1. Au2HgSiSSe3 (Cm), same cell size and shape as Ag2HgSiSSe3: DFT-PBEsol calculated minimum vertical band gap 0.360 eV
2. SrPbSe2 (R-3m): PBEsol on HSE06 bands + SOC direction-averaged μe at 300 K 111.9 cm²/Vs, μn (⊥ c, T = 300 K) 133.6 cm²/Vs, electron mobility μe in the c direction at 300 K 68.38 cm²/Vs, μp at 300 K (isotropic average) 63.54 cm²/Vs, basal-plane μp at 300 K 64.24 cm²/Vs, μh,c (300 K) 62.15 cm²/Vs
3. MgHgS2 (Pmc21): PET-OMAD-S (machine-learned potential) (remark: without LO-TO splitting) maximum zone-center phonon frequency (no LO-TO splitting) 346 cm⁻¹
4. Ca2Zn5O7 (R3m): DFT-r2SCAN electron band mass 0.28 m_e
5. Y2B3C (Imm2): MACE-MPA-0 (machine-learned potential) (remark: doubtful: the cell and its end members may not have kept one structure) ΔE_mix vs. P6/mmm YB2 and P6/mmm YC2 -69.84 meV/atom
6. ZnPd2Cu (Fm-3m), same cell size and shape as MgPd2Cu: DFT-HSE06 calculated band gap 0.00 eV
7. La2AuGe (Fm-3m): MS2 formation energy per atom -0.75 eV per atom
8. KVBr4Cl2 (I-4m2): DFT (LDA) mean atomic volume 27.2 A^3/atom
9. ZrAuZn2 (P4/mmm): DFT-r2SCAN mean atomic volume 17.2 A^3/atom
10. In4N3Sb (Pm): DFT-r2SCAN DOS within ~0.2 eV of EF 0.129 states/eV per atom
11. PdRh2 (I4/mmm): DFT-HSE06 formation energy per atom 0.08 eV per atom
12. LaCuAs (P-6m2): DFT-r2SCAN formation energy per atom -1.06 eV per atom
13. CoAl5 (I4/mcm): DFT-PBEsol lowest optical-branch frequency at the BZ center (negative for an imaginary mode) 137.7 cm⁻¹, 300 K lattice-scattering resistivity in the basal plane 31.90 μΩ·cm, ρc (phonon-limited, 300 K) 37.33 μΩ·cm, electron-phonon mass enhancement parameter λ 0.257, electron mean free path at 300 K 8.086 nm
14. SnSi3 (P-4m2), -1.5% axial strain in the [100] direction: DFT (LDA) mean atomic volume 22.8 A^3/atom
15. HfGeO4 (hafnium germanate) (Cmmm): MS-B86bl calculated minimum vertical band gap 1.887 eV
16. MgCu2GeTe3Se (Cm): r²SCAN0 mean atomic volume 26.7 A^3/atom
17. CsPSSe2 (Immm): DFT-PBEsol modulus of rigidity (Hill average) 4.91 GPa, E_VRH 12.36 GPa, Poisson's ratio (Hill) 0.258, polycrystalline longitudinal sound velocity 2.019 km s⁻¹, S-wave velocity of the polycrystalline material 1.153 km s⁻¹
18. Y3Te2Se (P-3m1): HSE06+SOC calculated band gap 0.00 eV
19. wurtzite magnesium telluride: GLLB-SC calculated band gap 4.54 eV [experiment: band gap 3.49 eV (β, wurtzite, direct)]
20. B2 ruthenium monoaluminide (Pm-3m): TM mean atomic volume 13.2 A^3/atom [experiment: volume 13.39 Å³/atom (diffraction)]
21. L21 MnPd2In, under biaxial strain of -1.5% in the (001) plane: LAK DOS within ~0.2 eV of EF 0.403 states/eV per atom, Fermi-surface average of vF 8.604 10⁵ m/s, degree of spin polarisation around EF -17.87 %, maximum site-projected spin moment 4.187 μB [experiment: unstrained MnPd2In (cubic, Fm-3m): ordered moment 4.3 μB (for Mn, 4.2 K)]
22. AgBiF4 (I41/amd), under biaxial strain of +1.6% in the (001) plane: r²SCAN+SOC calculated band gap 2.87 eV
23. ZnCd2S3 (Cmc21): DFT-PBEsol (remark: without LO-TO splitting) maximum zone-center phonon frequency (no LO-TO splitting) 315 cm⁻¹
24. PbHg3Se2Te2 (Cm): PET-OMat-S (machine-learned potential) mean atomic volume 34.2 A^3/atom